Computed values

compound  symmetry  system  theory  remark  result  measured
hexagonal ZrN  P63/mmc  (10-10) face, d_slab = 5.5 Å  DFT-PBEsol  -  work function Φ 3.49 eV  ZrN (Fm-3m): work function = 3.9 eV
rhombohedral Hf3Ti2N5  R-3m  neutral Hf vacancy (site 1 of 2), supercell of 40 atoms  DFT-PBE  -  avg. 1NN radial relaxation around the defect (+ outward, − inward) 0.072 Å; largest atomic shift in the host crystal 0.109 Å  -
fcc Al  -  Cd at a substitutional site, doped with 1.85% cadmium  DFT-r2SCAN  -  average distance from the dopant site to its 12 nearest neighbors 2.877 Å; volume change per atom 0.833 %  -
orthorhombic CoNiSi2  Pmm2  (110) face, d_slab = 6.5 Å  DFT (LDA)  -  total magnetic moment per atom 0.00 μB per atom  -
tetragonal TiHfCN  P4/mmm  neutral Ti vacancy, 32-atom supercell, referenced to the pure elements  DFT-PBEsol  -  E_f 4.85 eV  -
ReAl6  Cmcm  Zn substituting for Al (site 2 of 3), 1 in 24  DFT-r2SCAN  -  D(E) averaged from about 0.4 eV below to about 0.4 eV above EF 0.240 states/eV per atom  -
NaBiS2  R-3m  (11-20) surface, 4.0 Å film  DFT (LDA)  -  CBM depth below vacuum 2.79 eV  -
monoclinic ScTaGa2Si2  C2  (100) face, d_slab = 6.7 Å  DFT-PBE  doubtful: the cell's symmetry or starting geometry may have kept it from a lower structure  work function Φ 3.98 eV  -
rhombohedral HfZrCN  R3m  neutral Zr vacancy, 28-atom supercell, referenced to the pure elements  DFT (LDA)  -  E_f 6.01 eV  -
trigonal InAlPSb  P3m1  -  PET-OMat-S (machine-learned potential)  -  ΔHf -0.15 eV atom⁻¹  -
rhombohedral PdAu  R-3m  (10-10) face, d_slab = 6.5 Å  DFT-PBEsol  -  D(E) averaged from about 0.2 eV below to about 0.2 eV above EF 0.963 states/eV per atom  -
HfO2  -  (001) film, about 8 Å thick, with S for the outermost O  DFT-HSE06  -  IP 7.29 eV  -
monoclinic HfTaZr6Si8  Pm  -  DFT-PBE  -  mean atomic volume 17.4 A^3/atom  -
3C-GaP  -  (110) face, d_slab = 9.7 Å  DFT-PBE  -  IP 5.33 eV  ionisation energy = 5.95 eV ((110) face)
hcp Cd  -  +2% biaxial strain in the (0001) plane  DFT-PBE  -  a-axis lattice constant 3.096 Å; lattice parameter c 5.223 Å  unstrained Cd (hcp, P63/mmc): a = 2.974, c = 5.606 Å (298 K)
orthorhombic Pt2GeSi  Pmma  (100) face, d_slab = 9.9 Å  DFT-PBE  -  average nearest-neighbor distance ⟨dNN⟩ 2.469 Å; distance between the top and bottom atomic planes of the slab 7.761 Å; min. internuclear distance 2.422 Å  -